Calculated properties

Y2ScInN4 (P2/m), -1.5% biaxial strain parallel to (010) / GW (G0W0 from PBEsol) / computed VBM–CBM gap: 1.46 eV
TaSi5C6 (P3m1), +3% biaxial strain parallel to (0001) / GFN1-xTB (tight binding) / computed VBM–CBM gap: 0.00 eV
CdMgZn2Te4 (Pmm2) / HSE06@PBE / computed minimum direct band gap: 1.865 eV
t-ZrO2, +2.4% biaxial strain parallel to (001) / HSE06@PBE / computed VBM–CBM gap: 5.58 eV; vs experimental value: unstrained ZrO2 (tetragonal, P42/nmc): band gap = 5.8 eV
zincblende Si0.5Ge0.5 (F-43m), +1% [111] uniaxial strain / DFT-PBEsol (remark: doubtful: the k-points may have missed a band edge, or a crossing of bands) / CBM effective mass: 0.28 mₑ
cubic SrTiO3 (Pm-3m), under 8 GPa / DFT-PBE / static dielectric constant ε0: 784.7; vs experimental value: SrTiO3 (Pm-3m) at ambient pressure: static permittivity = 290 (dielectric spectroscopy up to GHz)
Hf2W3N5 (I4/mmm) / DFT-PBEsol / atomic volume: 10.6 A^3/atom
CuAl4 (Ccce), under 5 GPa / MACE-MPA-0 (machine-learned potential) (remark: doubtful: it relaxed to a cell whose proportions differ from the given one's by over 8%) / atomic volume: 16.0 A^3/atom